Calculated properties

As measured, La2O3 (P-3m1) has a bulk modulus of 102 GPa (powder, high-pressure X-ray diffraction). DFT-PBEsol predicts that La2O3 (R-3c) has a B0 of 106 GPa. MACE-MPA-0 (machine-learned potential) predicts that potassium tellurate (I4/mmm, #139) has a B0 of 44 GPa. DFT-PBEsol gives InPS3 (Immm) a B0 of 20 GPa. SevenNet-l3i5 (machine-learned potential) predicts that Co2AuAgSr2Si4 (C222, #21) has a B0 of 86 GPa. PET-OMAD-S (machine-learned potential) gives intermetallic Sr4Au4InAg3 (P1, #1) a B0 of 54 GPa. DFT-PBEsol predicts that Rb4AuBr3 (rubidium gold bromide) (Cmmm, #65) has a B0 of 13 GPa. DFT-PBEsol predicts that intermetallic BaIr2Sn2 (I4/mmm, #139) has a B0 of 83 GPa. DFT-PBEsol gives LaRhSi (P4/nmm) a B0 of 68 GPa. PET-OMAD-S (machine-learned potential) predicts that YCu2Si2 (yttrium copper silicide) (I4/mmm, #139) has a B0 of 116 GPa. SevenNet-l3i5 (machine-learned potential) predicts that B5N2P2As (Cm, #8) (remark: doubtful: it relaxed to a cell whose proportions differ from the given one's by over 8%) has a B0 of 191 GPa. DFT-PBEsol predicts that K2CaMgP2 (P-4m2) has a B0 of 30 GPa. PET-OMat-S (machine-learned potential) predicts that Ti4Si2CN (P-3m1, #164) has a B0 of 174 GPa. DFT-PBEsol predicts that CdHg2ZnTe4 (Pm) has a B0 of 43 GPa. DFT-PBEsol gives intermetallic NbZn2Al3 (P4/mmm, #123) a B0 of 102 GPa. MACE-MPA-0+D3(BJ) (machine-learned potential) gives RbNaPtH2 (R3m) a B0 of 20 GPa. PET-OMat-S+D3(BJ) (machine-learned potential) predicts that Al2SeS (Cm, #8) has a B0 of 22 GPa.